First-principles data

crystal & symmetry & system & theory & remark & result & expt. \\
\hline
MoCo5 & Cmmm & - & GGA-PBEsol & without LO-TO splitting & ω_max(Γ) 273 cm-1 & - \\
L12 Pd3Cr & - & (001)-plane biaxial strain: +0.8% & HSE06 & doubtful & strain energy per atom 0.471 meV atom⁻¹; half-trace of the in-plane stress tensor (compression negative) 1.086 GPa & - \\
GaCrInF6 & C2 & - & rMS-RPBEl & - & highest spin moment of any atom 3.762 μB & - \\
AsS2 & P2_1 & - & HSE06+D3(BJ) & - & computed direct band gap 1.878 eV & - \\
MgCs2H4 & I4/mmm & - & GGA-PBEsol & - & a-axis lattice constant 4.236 angstrom; unit-cell parameter c 14.59 angstrom; crystallographic density D_x 3.731 g/cm³; mean nearest-neighbour (NN) spacing 2.295 angstrom & a = 4.326, c = 14.76 Å (X-ray and neutron powder diffraction at ambient conditions) \\
AlIrTiSr & F-43m & - & B1WC & - & bulk modulus B_0 124 GPa & - \\
C6Al2Cl10N2S4 & P-1 & P = 0.5 GPa & DD-RSH-CAM & - & computed energy gap 2.35 eV & - \\
Ta2Ag & Fmmm & - & GGA-PBEsol & - & volume 17.2 Å^3/atom & - \\
Ca2Sc3S6 & C2/m & - & r²SCAN+D3(BJ)-ATM & - & near-Fermi-level density of states (DOS, window half-width ≈ 0.4 eV) 0.304 states/eV per atom & - \\
Pb2HfTiO6 & Fm-3m & - & r²SCAN & - & enthalpy of formation -2.62 eV per atom & - \\
Sn2BiKO6 & R3 & - & optB88-vdW & - & computed energy gap 1.55 eV & - \\
AuIn & Pnma & - & rMS-RPBEl & - & computed energy gap 0.00 eV & AuIn (phase not stated): band gap 0 eV (a metal, no gap) \\